Calculated properties

| crystal | symmetry | functional | V/N [A^3/atom] | measured |
|---|---|---|---|---|
| Sr4H3F5 | P-43m | DFT-r2SCAN | 16.3 | - |
| MgPbO2 | P4/nmm | PET-OMAD-S+D3(BJ) (machine-learned potential) | 13.8 | - |
| TiO2 | Pnma | DFT-PBE | 17.0 | TiO2 (P42/mnm): volume = 10.41 Å³/atom (diffraction) |
| cubic perovskite CsHgF3 | - | SevenNet-l3i5 (machine-learned potential) | 20.3 | volume = 19.09 Å³/atom (diffraction) |
| TaSiC2 | P-4m2 | PET-OMat-S (machine-learned potential) | 12.4 | - |
| TaWMo2S5Se3 | Pm | GFN1-xTB (tight binding) | 17.8 | - |
| BaPbTiSnO6 | F-43m | DFT (LDA) | 12.8 | - |
| TiHfCN | R3m | DFT-PBE | 11.1 | - |
| BiSb5Te9 | Cm | PBE+D3(BJ) | 31.8 | - |
| corundum-type In2O3 | - | PET-OMAD-S (machine-learned potential) | 12.8 | volume = 12.61 Å³/atom (diffraction) |
| vacancy-ordered double perovskite Cs2PbCl6 | - | DFT-PBE | 35.0 | volume = 31.39 Å³/atom (diffraction) |
| In6AsP2Sb3 | P31m | RPBE+D3 | 31.5 | - |